{"formula": "Gd2Mo2O7", "sg": "I41/a, no. 88", "xc": "r²SCAN+U", "B0 [GPa]": 194, "experiment": "Gd2Mo2O7 (Fd-3m): bulk modulus = 151.8 GPa (powder, 295 K, synchrotron XRD in a diamond anvil cell)"}
{"formula": "CaIrAs", "sg": "P213", "xc": "r²SCAN+rVV10", "B0 [GPa]": 99}
{"formula": "SrCoAs2O7", "sg": "P21/c, no. 14", "xc": "r²SCAN+U", "B0 [GPa]": 61}
{"formula": "ZrGeSiO6", "sg": "P312, no. 149", "xc": "DFT-r2SCAN", "B0 [GPa]": 251}
{"formula": "NbV2Mn4Ga", "sg": "I4/mmm, no. 139", "xc": "DFT-r2SCAN", "B0 [GPa]": 113}
{"formula": "Bi2AsS2", "sg": "C2/m, no. 12", "xc": "r²SCAN+D4", "B0 [GPa]": 36}
{"formula": "Cs2BiH", "sg": "I4mm, no. 107", "xc": "DFT-r2SCAN", "B0 [GPa]": 8}
{"formula": "Co2Mn3SiO10(OH)2", "sg": "P2/m, no. 10", "xc": "r²SCAN+rVV10", "B0 [GPa]": 234}
{"formula": "Os3IrB4", "sg": "P-6m2, no. 187", "case": "spin polarization neglected", "xc": "DFT-r2SCAN", "B0 [GPa]": 361}
{"formula": "Mo2C (dimolybdenum carbide)", "sg": "Pnnm, no. 58", "xc": "DFT-r2SCAN", "B0 [GPa]": 307, "experiment": "Mo2C (phase not stated): bulk modulus = 307 GPa"}
{"formula": "TiMnP", "sg": "Pnma, no. 62", "xc": "DFT-r2SCAN", "B0 [GPa]": 165}
{"formula": "Y2ScO3N", "sg": "R3m, no. 160", "xc": "DFT-r2SCAN", "B0 [GPa]": 146}
{"formula": "NaBiTc2O6", "sg": "Pmn21, no. 31", "xc": "r²SCAN+rVV10", "B0 [GPa]": 189}
{"formula": "9R-barium ruthenate", "xc": "DFT-r2SCAN", "B0 [GPa]": 120}
{"formula": "MnFe3In4O12", "sg": "Pmmn", "xc": "r²SCAN+U+rVV10", "B0 [GPa]": 190}
{"formula": "Cu3MgSi4O12", "sg": "Pmc21", "xc": "r²SCAN+U", "B0 [GPa]": 45}
{"formula": "Cs3YBi2Se6", "sg": "C2/m, no. 12", "xc": "r²SCAN+rVV10", "B0 [GPa]": 38}
{"formula": "Ti11CrGa6", "sg": "P-62m, no. 189", "xc": "DFT-r2SCAN", "B0 [GPa]": 119}
{"formula": "CoPd2Au2", "sg": "I4/mmm, no. 139", "xc": "DFT-r2SCAN", "B0 [GPa]": 166}
{"formula": "LaCo2Cu3", "sg": "P6/mmm, no. 191", "xc": "DFT-r2SCAN", "B0 [GPa]": 114}
{"formula": "Al2(CN2)3", "sg": "R-3c, no. 167", "xc": "r²SCAN+rVV10", "B0 [GPa]": 115}
{"formula": "Mn2TcO6", "sg": "P-31m, no. 162", "xc": "DFT-r2SCAN", "B0 [GPa]": 253}
{"formula": "TlBiO4", "sg": "Pmc21, no. 26", "xc": "DFT-r2SCAN", "B0 [GPa]": 39}
{"formula": "YCoSi2", "sg": "Cmcm", "xc": "DFT-r2SCAN", "B0 [GPa]": 133}
{"formula": "Mn2(CN2)S2", "sg": "C2/m, no. 12", "xc": "r²SCAN+rVV10", "B0 [GPa]": 39}
{"formula": "MgV2Se3", "sg": "P-6m2, no. 187", "xc": "r²SCAN+rVV10", "B0 [GPa]": 81}
{"formula": "Co4Ni3Pd", "sg": "Amm2, no. 38", "xc": "DFT-r2SCAN", "B0 [GPa]": 215}
{"formula": "Ca2SiO4 (C2S)", "sg": "C2/c, no. 15", "xc": "DFT-r2SCAN", "B0 [GPa]": 103, "experiment": "Ca2SiO4 (P21/c): bulk modulus = 103 GPa (powder)"}
{"formula": "TaRh", "sg": "P4/mmm, no. 123", "xc": "DFT-r2SCAN", "B0 [GPa]": 257}
{"formula": "AlWO2Cl4", "sg": "C2/m, no. 12", "xc": "DFT-r2SCAN", "B0 [GPa]": 34}
{"formula": "beta-brass (CuZn)", "sg": "Pm-3m, no. 221", "xc": "DFT-r2SCAN", "B0 [GPa]": 136, "experiment": "bulk modulus = 116.2 GPa (from measured elastic constants)"}
{"formula": "CaCl2F12", "sg": "P-3", "xc": "DFT-r2SCAN", "B0 [GPa]": 6}